NbSe2, sheet, on the lattice of MoSe2 by DFT-PBE -> work function 5.4 eV
B2NP (C2/m), at 1.5 GPa by PBE+D3(BJ) -> mean atomic volume 11 Å³ per atom
rutile tin dioxide, biaxially strained by +1.5% in the (110) plane, cell otherwise fixed by DFT-PBEsol (remark: without LO-TO splitting) -> highest optical phonon frequency at Γ 701 cm-1 [expt.: unstrained SnO2 (P42/mnm): highest zone-centre phonon = 781 cm⁻¹ (Raman)]
CNTiV (P4/mmm, no. 123), uniaxially strained by -1% along [001] by DFT-PBEsol (remark: doubtful) -> strain-induced change in total energy 1.879 meV/atom
Au2EuSn (Fm-3m, no. 225), ε_biax = -2.4% in the (110) plane by MACE-MPA-0 (machine-learned potential) -> strain-induced change in total energy 7.307 meV/atom, mean in-plane stress σ∥ (positive = tensile) -2.326 GPa
cubic perovskite AlBiO3, at 5 gigapascals by PBEsol+D3 -> calculated E_gap 1.6 eV
Ag3Cu3Sn2 (Amm2, no. 38), ε_biax = +2% in the (010) plane by DFT-PBE (remark: doubtful) -> strain-induced change in total energy 3.410 meV/atom
As2O2Te (R3m, no. 160) by rev-vdW-DF2 -> calculated direct band gap 0.591 eV
CuIInP (I2_12_12_1, no. 24), ε_biax = +3% in the (100) plane by DFT-PBE -> calculated E_gap 0.3 eV
Fe2Co2Pd3Ni (P2/m), -0.8% biaxial strain in the (001) plane by DFT-PBE -> mean atomic volume 13 Å³ per atom
CGeSi2 (I-42d, no. 122), ε_biax = -1% in the (001) plane by DFT (LDA) -> calculated E_gap 0.5 eV
Cr8MnNi3O16 (Pmm2, no. 25) by PBE+U -> maximum atom-resolved spin moment 4.560 μB